Calculated properties

Formula; Space group; Theory; Calculated smallest direct gap including spin–orbit coupling (SOC) [eV]; lab value
ThK2Sb2O6; P-3m1; r2SCAN+rVV10; 3.75; -
MgPbTl2O6; R3; DFT (r2SCAN); 0.49; -
CuK4CsSb2; R-3m; r2SCAN+rVV10; 1.65; -
MoZnPoO6; P2_12_12; r2SCAN+rVV10; 2.98; -
KPbRhCl6; P-31c; r2SCAN+rVV10; 1.89; -
TaRbN2; I-42d; DFT (r2SCAN); 2.84; TaRbN2 (Pbca): band gap = 2.5 eV (powder, diffuse reflectance)
Ra2Si5N8; Pmn2_1; DFT (r2SCAN); 3.71; -
SnSr3Br4F4; P4mm; DFT (r2SCAN); 3.62; -
Zn2SeO7Te; P2_1; DFT (r2SCAN); 4.14; -
Bi2IrRhZr2; Pm; DFT (r2SCAN); 0.88; -
Rb3TlSe2O8; P-3m1; DFT (r2SCAN); 4.34; -
Ca4SbBr5; C2/m; r2SCAN+rVV10; 1.58; -
Cs3Sb2I6Br3; P-3m1; r2SCAN+rVV10; 1.49; -
TiPaAlO6; P-31c; DFT (r2SCAN); 3.11; -
W2Li2O7; P-1; DFT (r2SCAN); 4.09; band gap = 4.03 eV (powder, UV-Vis diffuse reflectance)
Cs2ZrI6O18; R-3; DFT (r2SCAN); 3.94; -